ordered Mg0.5Zn0.5SnO2 [P4mm, tetragonal] by r²SCAN+rVV10 => lattice constant a 3.845 Å, lattice constant c 7.804 Å, density 5.630 g/cm³, mean distance to the nearest neighbour 2.050 Å
Ge2SSe3 [C2], +2.4% biaxial strain in the (001) plane by r²SCAN => lattice constant a 8.519 Å, lattice constant b 9.635 Å, lattice constant c 8.135 Å, density 4.122 g/cm³, mean distance to the nearest neighbour 2.319 Å, shortest distance from Se to its first shell of neighbours 2.370 Å
Pb3Mn2Si4O14 [P321, trigonal] by PBE+U => lattice constant a 8.761 Å, lattice constant c 4.547 Å
distrontium iridium tetroxide (Sr2IrO4) [I4/mmm, tetragonal], 6 GPa by GGA-PBE => lattice constant a 3.907 Å, lattice constant c 12.55 Å, density 7.476 g/cm³, mean distance to the nearest neighbour 2.106 Å, mean distance from the Ir site to its 6 nearest neighbours 1.989 Å [expt.: Sr2IrO4 (K2MgF4 type, I4/mmm) at ambient pressure: a = 3.89, c = 12.92 Å]
Pt2Ni2GeSi3 [Pm], -0.8% biaxial strain in the (001) plane by GGA-PBEsol => lattice constant a 5.279 Å, lattice constant b 3.477 Å, lattice constant c 5.945 Å, density 10.11 g/cm³, mean distance to the nearest neighbour 2.342 Å, shortest distance from Ni to its first shell of neighbours 2.282 Å
alpha-germanium monoselenide by rev-vdW-DF2 => lattice constant a 11.07 Å, lattice constant b 3.898 Å, lattice constant c 4.370 Å, density 5.340 g/cm³, mean distance to the nearest neighbour 2.584 Å [expt.: a = 10.818, b = 3.833, c = 4.388 Å (powder XRD, on the paper's own axes), density = 5.56 g/cm³ (orthorhombic)]
ordered SrZr0.5Ti0.5O3 [P4mm, tetragonal] by GGA-PBEsol => lattice constant a 4.000 Å, lattice constant c 8.141 Å, density 5.231 g/cm³, mean distance to the nearest neighbour 2.100 Å
SnSi3CGe3 [Cm], +1.5% biaxial strain in the (100) plane by GGA-PBEsol => lattice constant a 12.49 Å, lattice constant b 3.893 Å, lattice constant c 6.734 Å, density 4.455 g/cm³, mean distance to the nearest neighbour 2.200 Å, shortest distance from Sn to its first shell of neighbours 2.320 Å
ordered Hf0.5Ti0.5VO4 [Pm, monoclinic], under biaxial strain of +0.8% in the (010) plane by GGA-PBEsol => lattice constant a 6.068 Å, lattice constant b 3.762 Å, lattice constant c 8.992 Å, density 3.691 g/cm³, mean distance to the nearest neighbour 1.827 Å, shortest distance from O to its first shell of neighbours 1.713 Å
ordered Zr0.5Ti0.5SeS [P3m1, trigonal], under biaxial strain of -0.5% in the (0001) plane by PBE+D3(BJ) => lattice constant a 3.538 Å, lattice constant c 23.19 Å, density 4.773 g/cm³, mean distance to the nearest neighbour 2.548 Å, shortest distance from Zr to its first shell of neighbours 2.537 Å, longest distance from Zr to its first shell of neighbours 2.655 Å
GaAl2N3 [C222], at 7.5 GPa by r²SCAN => lattice constant a 4.366 Å, lattice constant b 13.10 Å, lattice constant c 4.358 Å, density 4.417 g/cm³, mean distance to the nearest neighbour 1.878 Å, shortest distance from Ga to its first shell of neighbours 1.929 Å
Sb2SeTe2 [C2/m, monoclinic] by PBE+D3(BJ) => lattice constant a 15.11 Å, lattice constant b 4.155 Å, lattice constant c 9.331 Å, density 6.574 g/cm³, mean distance to the nearest neighbour 2.810 Å, β of the conventional cell 94.77 °
WMoO4 [Cmmm], +0.75% uniaxial strain along [010] by GGA-PBE => lattice constant a 7.013 Å, lattice constant b 7.097 Å, lattice constant c 2.712 Å, density 8.458 g/cm³, mean distance to the nearest neighbour 1.987 Å, shortest distance from W to its first shell of neighbours 1.958 Å
Ho4Ni13B4 [Cmmm] by GGA-PBE => lattice constant a 11.91 Å, lattice constant b 12.11 Å, lattice constant c 3.871 Å
Ca4V3RuO12 [I4/mmm, tetragonal] by PBE+U => lattice constant a 7.734 Å, lattice constant c 7.695 Å
Cd2ZnSeTe2 [Imm2, orthorhombic], under biaxial strain of +2% in the (100) plane by r²SCAN => lattice constant a 4.336 Å, lattice constant b 4.533 Å, lattice constant c 19.20 Å, density 5.493 g/cm³, mean distance to the nearest neighbour 2.690 Å, shortest distance from Se to its first shell of neighbours 2.542 Å